Computed values

We ran BEEF-vdW on HfPdMn [I4mm] (remark: not the ground state) and found that its density of electronic states g(E) within roughly 0.2 eV on either side of the Fermi level is 0.653 states/eV per atom, its Fermi-surface average of vF is 4.029 10⁵ m/s, its spin polarization around the Fermi energy is -15.49 % and its largest single-site spin moment (m_max) is 3.401 μ_B.
We ran rev-vdW-DF2 on rhombohedral VTe2 [R3m] and found that its computed band-gap energy is 0.00 eV.
When tetragonal Al2Mg6Sr [P4/mmm] ((001) in-plane biaxial strain of +1.5%) is calculated with vdW-DF-cx, the volume is 24.8 Å^3/atom.
When tetragonal Pd9CoHf2 [P4/mmm] is calculated with PET-OMat-S (machine-learned potential), the Hill shear modulus is 74.18 GPa, the Young's modulus (Voigt–Reuss–Hill average) is 193.4 GPa, the elastic stiffness c11 is 232.4 GPa, the elastic stiffness c12 is 129.6 GPa, the elastic stiffness c13 is 132.7 GPa and the elastic stiffness c33 is 222.5 GPa.
We ran DFT (r2SCAN) on BaSrSn2H12 [R-3m] and found that its hole effective mass (harmonic mean over directions) is 0.977 m_0.
When hexagonal Ga5C3N [P63mc] is calculated with DFT (PBEsol), the θD from the mean sound velocity is 585.3 K.
We ran DFT (r2SCAN) on SrAuP [P-6m2] and found that its volume is 23.2 Å^3/atom.
When orthorhombic C3H20N4Se10 [Fmm2] (in the C3H20N4S10 lattice) is calculated with DFT-LDA, the computed band-gap energy is 1.19 eV.
We ran DFT (PBEsol) on trigonal PbZnF6 [P-3] and found that its computed band-gap energy is 0.92 eV.
We ran r2SCAN+D3(BJ) on trigonal WTi2S2Se4 [P3m1] and found that its volume is 21.2 Å^3/atom.
When CoPtPdSi3 [P4mm] (at 5 GPa) is calculated with DFT (PBEsol), the density of electronic states g(E) within roughly 0.2 eV on either side of the Fermi level is 0.503 states/eV per atom.
When monoclinic Al5NiRu4 [C2/m] (uniaxial strain ∥ [010]: +1.5%) is calculated with hybrid DFT (HSE06), the density of electronic states g(E) within roughly 0.2 eV on either side of the Fermi level is 0.239 states/eV per atom, the E_strain is 2.880 meV per atom and the axial stress under uniaxial loading (tensile positive) is 4.779 GPa.
We ran DFT (r2SCAN) on tetragonal InCoHf2 [P4/mmm] and found that its density of electronic states g(E) within roughly 0.2 eV on either side of the Fermi level is 0.641 states/eV per atom, its Fermi-surface average of vF is 3.530 10⁵ m/s, its spin polarization around the Fermi energy is 7.95 % and its largest single-site spin moment (m_max) is 1.497 μ_B.
We ran vdW-DF3-opt2 on tetragonal SrTe3 [P-421m] and found that its Hill shear modulus is 20.93 GPa, its Young's modulus (Voigt–Reuss–Hill average) is 52.49 GPa, its elastic stiffness c11 is 53.17 GPa, its elastic stiffness c12 is 32.26 GPa and its elastic stiffness c13 is 20.66 GPa.
We ran DFT (PBEsol) on monoclinic Al2SrO4 (-1.5% (100) biaxial strain, out-of-plane dimension fixed) and found that its E_strain is 3.693 meV per atom and its average in-plane stress (tensile positive) is -2.630 GPa.
When zinc-blende TiC [F-43m] is calculated with WC, the total energy with respect to the NaCl-type structure is 757.6 meV per atom.
We ran hybrid DFT (HSE06) on trigonal Cd6Mg2S7Se [P3m1] and found that its computed direct band gap is 2.009 eV and its median of the optical transition energies is 7.085 eV.
We ran PET-OMat-S (machine-learned potential) on monoclinic ordered CaS0.8Se0.2 [C2/m] (under +2.25% shear between [001] and [010]) and found that its E_strain is 1.573 meV per atom and its shear stress is 0.936 GPa.
We ran hybrid DFT (HSE06) on ZrNiAgSi2 [I-4m2] and found that its computed band-gap energy is 0.00 eV.
We ran MS-PBEl on CsRbSb2O5 [P1] (remark: doubtful) and found that its hole effective mass (harmonic mean over directions) is 5.345 m_0.
We ran DFT (PBEsol) on rhombohedral SrIn2CaCl6 [R3] and found that its volume is 30.9 Å^3/atom.
When trigonal BiSF [P3m1] is calculated with r2SCAN+D3(BJ), the computed band-gap energy is 1.79 eV.
When ScTaS4 [P2/m] is calculated with DFT-LDA (remark: without LO-TO splitting), the highest optical phonon frequency at Γ is 365 cm^-1.
When alpha-Bi2SeO5 [Aem2] is calculated with rVV10, the volume is 16.4 Å^3/atom. Experimentally, it has a volume of 15.91 Å³/atom (293 K, diffraction).